| crystal | space group | case | functional | remark | result | experiment |
|---|---|---|---|---|---|---|
| hexagonal BaMgAu | P-62m | - | r²SCAN | - | E_form -0.57 eV/atom | - |
| ZnTe | R-3m | sheet, 2 layers | HSE06+D3 | - | average nearest-neighbour interatomic distance 2.649 Å; thickness between the outermost atoms 10.84 Å; average interlayer spacing 7.106 Å | - |
| tetragonal ordered ScPt5Sb0.5As0.5 | I4/mmm | - | LDA (VWN) | doubtful: it includes the strain energy of another functional's geometry | energy relative to the composition-weighted average of ScPt5Sb and ScPt5As in their P4/mmm forms 15.00 meV per atom | - |
| Ti2CoNi2Si4 | P3m1 | (11-20) surface, 5.8 Å film | HSE06 | - | near-Fermi-level density of states (DOS, window half-width ≈ 0.2 eV) 0.263 states/eV per atom | - |
| SrCa2Zn2Ga2 | R-3m | (11-20) surface, 11.2 Å film | PBEsol | - | γ_surf 0.92 J m-2 | - |
| tetragonal BaAg2Zn2 | I4/mmm | Hg-on-Zn substitution (HgZn), substitution level 1/10 | PBEsol | - | near-Fermi-level density of states (DOS, window half-width ≈ 0.4 eV) 0.488 states/eV per atom | - |
| CsCl-type ScZn | - | - | r²SCAN | - | near-Fermi-level density of states (DOS, window half-width ≈ 0.4 eV) 0.746 states/eV per atom | - |
| monoclinic In4Al3Sb7 | Cm | neutral Al vacancy (VAl) (site 3 of 3), supercell size: 42 atoms, reference: pure elements | SCAN+rVV10 | doubtful: it includes the strain energy of another functional's geometry | E_form 2.43 eV | - |
| YSI | - | two-dimensional structure | HSE06 | - | ionization potential (IP) 7.32 eV | - |
| AcAt3 | P63/m | (0001) surface, 12.3 Å film | r²SCAN | - | γ_surf 0.25 J m-2 | - |
| orthorhombic Pb3SnSe4 | Cmmm | Na-on-Pb substitution (NaPb) (site 1 of 2), substitution level 1/12 | r²SCAN | - | theoretical widest gap in the density of states around E_F 0.355 eV; theoretical electronic gap between occupied and empty levels 0.000 eV | - |
| Ag2Cr3TaS8 | R-3m | neutral Ag-on-S antisite (next to 1 Ag and 3 Cr), 28-atom cell | PBEsol | - | near-Fermi-level density of states (DOS, window half-width ≈ 0.4 eV) 0.278 states/eV per atom; spin polarisation in the vicinity of the Fermi level 3.88 %; total spin magnetic moment of the cell 16.98 μ_B; largest local magnetic moment (spin contribution) 2.758 μ_B | - |
| monoclinic Ca2Mg9La | C2/m | Cu-on-Mg substitution (CuMg) (site 3 of 3), substitution level 1/27 | r²SCAN | - | length of lattice vector a 10.51 Å; unit-cell edge length b 6.163 Å; unit-cell parameter c 10.50 Å; average distance from the dopant site to its 7 nearest neighbors 2.888 Å; ΔV/V (per-atom volumes) -1.972 % | - |
| C15 TaV2 | Fd-3m | Zn-on-vanadium substitution (Zn_V), substitution level 1/16 | PBEsol | - | substitution energy E_sub -0.01 eV | - |
| monoclinic WReS3Se | Cm | two-dimensional structure, N = 2 layers | r²SCAN+D3(BJ) | - | theoretical energy band gap 0.00 eV | - |
| orthorhombic Co2Cu5 | Immm | - | PBEsol | without LO-TO splitting | ω_max(Γ) 269 cm^-1 | - |
| orthorhombic ScZr4In | Cmmm | - | r²SCAN | - | E_form -0.20 eV/atom | - |
| trigonal BaLaAl2Ge2 | P-3m1 | - | OFR2 | - | near-Fermi-level density of states (DOS, window half-width ≈ 0.4 eV) 0.453 states/eV per atom | - |
| double perovskite strontium aluminum tantalate | - | - | RS-DDH | - | theoretical widest gap in the density of states around E_F 5.987 eV; theoretical electronic gap between occupied and empty levels 5.987 eV | - |
| HfPtAl | P-62m | (10-10) surface, 6.1 Å film | r²SCAN | - | near-Fermi-level density of states (DOS, window half-width ≈ 0.2 eV) 0.836 states/eV per atom | - |
| rhombohedral zinc tin trioxide | R3m | two-dimensional structure, N = 3 layers | optPBE-vdW | - | theoretical energy band gap 0.00 eV | ZnSnO3 (phase not stated): band gap 3.5 eV (1e+20 carriers per cm³) |
| hexagonal lead monoselenide | P6_3/mmc | - | sX-LDA | doubtful: the gap is so narrow that the bands may be crossed or inverted | theoretical energy band gap 0.03 eV | PbSe (Fm-3m): band gap 0.26 eV (295 K, optical absorption edge) |
| cubic scandium(III) fluoride | - | Pb-on-Sc substitution (PbSc), substitution level 1/8 | r²SCAN | - | total spin magnetic moment of the cell 1 μ_B; largest local magnetic moment (spin contribution) 0.266 μ_B | - |
| chalcopyrite CdSnP2 | I-42d | Re substituting for Cd, 1 in 10 | LAK | doubtful: it includes the strain energy of another functional's geometry | substitution energy E_sub 2.05 eV | - |
| Hf2CSb | R-3m | (11-20) surface, 6.8 Å film | r²SCAN | - | near-Fermi-level density of states (DOS, window half-width ≈ 0.2 eV) 0.454 states/eV per atom | - |
| Ag4CdGe2S7 | Cc | Sn substituting for S (site 7 of 7), 1 in 14 | HSE06 | - | substitution energy E_sub 2.21 eV | - |
| monoclinic CaCu8Zn4 | C2/m | - | r²SCAN | - | length of lattice vector a 9.829 Å; unit-cell edge length b 8.528 Å; unit-cell parameter c 4.875 Å | - |
| tetragonal Ta8Rh | I4/mmm | - | r²SCAN | - | near-Fermi-level density of states (DOS, window half-width ≈ 0.4 eV) 0.877 states/eV per atom | - |
| trigonal La2H2Cl3I | P3m1 | neutral interstitial F atom (F_i), supercell size: 32 atoms, reference: pure elements | HSE06+D3(BJ) | doubtful: it includes the strain energy of another functional's geometry | E_form -0.93 eV | - |
| Y6BiSe5 | C2/m | neutral Se vacancy (site 1 of 3), 36-atom cell, from the pure elements | r²SCAN | - | E_form 4.23 eV | - |
| MgScNi | P4/mmm | neutral Ni vacancy, 24-atom cell | r²SCAN | - | average outward displacement of the defect's nearest neighbors -0.004 Å; maximum atomic displacement in the host lattice 0.195 Å | - |
| Ti2Pt3Ni3 | Pmmm | Hf substituting for Ti, 1 in 8 | r²SCAN | - | length of lattice vector a 3.732 Å; unit-cell edge length b 3.808 Å; unit-cell parameter c 7.569 Å; average distance from the dopant site to its 12 nearest neighbors 2.712 Å; ΔV/V (per-atom volumes) 1.096 % | - |